Simulation summary

We ran DFT-PBEsol on sodium orthoplumbate (P-1) and found that its average volume per atom is 15.6 Å^3/atom.
When copper(II) oxide (P4/nmm) is calculated with optB88-vdW, the average volume per atom is 12.1 Å^3/atom. In experiments on CuO (C2/c), the volume is 10.13 Å³/atom (diffraction).
We ran DFT-PBEsol on ZnCaSeTe (R3m) (at p = 6 GPa) and found that its average volume per atom is 22.3 Å^3/atom.
We ran PET-OMAD-S (machine-learned potential) on rutile niobium dioxide (P4₂/mnm) (at p = 4 GPa) and found that its average volume per atom is 11.5 Å^3/atom. As measured, NbO2 (I41/a) at ambient pressure has a volume of 11.72 Å³/atom (diffraction).
When galena (PbS) (Fm-3m) is calculated with DFT-PBE, the average volume per atom is 27.0 Å^3/atom. In experiments on PbS (Fm-3m), the volume is 25.91 Å³/atom (150 K, diffraction).
When SnTiCa₂O₆ (Pmm2) is calculated with rigid-ion Morse (force field) (remark: doubtful), the average volume per atom is 12.2 Å^3/atom.
We ran CHGNet 0.3.0 (machine-learned potential) on RuFe (Pm-3m) (under biaxial strain of +1% in the (001) plane) and found that its average volume per atom is 12.8 Å^3/atom.
When ordered InSe₀.₅S₀.₅ (Pmn2₁) (at p = 2 GPa) is calculated with PET-OMat-S (machine-learned potential), the average volume per atom is 24.7 Å^3/atom.
We ran AM05 on defect chalcopyrite zinc indium telluride and found that its average volume per atom is 33.2 Å^3/atom.
We ran SevenNet-0 (machine-learned potential) on ordered Ba₀.₅Sr₀.₅ZrO₃ (Amm2) (under biaxial strain of -0.5% in the (001) plane) and found that its average volume per atom is 15.0 Å^3/atom.
We ran DFT (r2SCAN) on Cu₃VTi₂ (P3m1) (at p = 8 GPa) and found that its average volume per atom is 12.8 Å^3/atom.
We ran GFN1-xTB (tight binding) on ordered W₀.₅Mo₀.₅Se₁.₇₅Te₀.₂₅ (Pm) (under biaxial strain of +2% in the (001) plane) and found that its average volume per atom is 20.0 Å^3/atom.